First-principles data

## Co$_3$HfMnSc (R3m)
r2SCAN+rVV10 results
bulk modulus: 140 GPa

## LiAsN2 (I-42d), (111) surface
r2SCAN meta-GGA results
remark: may be polar
specific surface energy: 1.62 J/m^2

## NbV6W2 (P-3m1), double counting: fixed, bands: r2scan, kelvin: 600
r2SCAN+DMFT at 600 K with a fixed double counting, paramagnetic results
DMFT spectral gap in the paramagnetic state: 0.0 eV
m*/m$_{band}$ (DMFT): 1.21
coefficient of the T-linear electronic heat capacity per formula unit in DMFT: 33.3 mJ/(mol K²)
largest long-time local moment (z component, paramagnetic DMFT): 0.30 Bohr magnetons
largest DMFT instantaneous local moment m$_{inst}$ along the spin quantisation axis: 1.87 Bohr magnetons

## K$_2$Mo$_3$Na$_2$O$_{12}$V (Fmmm), (131) face
r2SCAN meta-GGA results
specific surface energy: 0.65 J/m^2

## NaTcO(AsO4) (C2/c)
HSE06 hybrid DFT results
calculated lowest direct bandgap: 2.66 eV
density ρ: 4.65 g cm⁻³
energy above the lowest-energy combination of other phases: -22 meV atom⁻¹

## Be$_4$N$_4$Si (Pmm2)
diffusion Monte Carlo on cohesion (with LDA's fixed nodes) results
DMC cohesive energy: 5.41 eV/atom

## titanium borate (C2/c)
r2SCAN meta-GGA results
maximum on-site magnetic moment: 0.74 Bohr magnetons
magnetization: 0.25 T
energy of the lowest non-ferromagnetic order relative to the ferromagnetic state: 3 meV per magnetic atom

## Mo2O2BrCl5 (P21)
r2SCAN+U+rVV10 results
bulk modulus: 14 GPa

## BaSn2AsN (C2/c)
r2SCAN meta-GGA results
mean atomic volume: 27.7 Å³/atom

## Mn$_4$O$_9$Ta$_2$ (P-3c1)
r2SCAN+U results
bulk modulus: 159 GPa
lab value: bulk modulus = 153.3 GPa (powder, high-pressure synchrotron XRD)

## Co$_4$Fe$_8$O$_{30}$P$_3$V$_3$ (C2)
r2SCAN+U results
mean atomic volume: 11.6 Å³/atom

## Co$_3$Mg$_3$Sc$_2$ (P-3m1)
r2SCAN meta-GGA results
density ρ: 4.02 g cm⁻³
energy above the lowest-energy combination of other phases: 63 meV atom⁻¹
cohesive energy (E$_{coh}$): 3.54 eV/atom
density of states at the Fermi level: 0.66 per eV per atom

## BaBiIn$_2$Sb (Pnma), (210) face
r2SCAN+rVV10 results
specific surface energy: 0.62 J/m^2

## Mn$_3$SiTiZr (P6$_3$mc)
r2SCAN meta-GGA results
remark: the magnetic order is undecided
net magnetic moment μ: 0.20 μB per atom

## Co3Rh5 (P63/mmc)
r2SCAN meta-GGA results
remark: the magnetic order is undecided
maximum on-site magnetic moment: 2.09 Bohr magnetons
magnetization: 0.75 T
magnitude of the spin polarisation P at the Fermi energy: 20 %
energy of the lowest non-ferromagnetic order relative to the ferromagnetic state: 1 meV per magnetic atom

## Co2O3 (C2/m)
r2SCAN meta-GGA results
bulk modulus: 175 GPa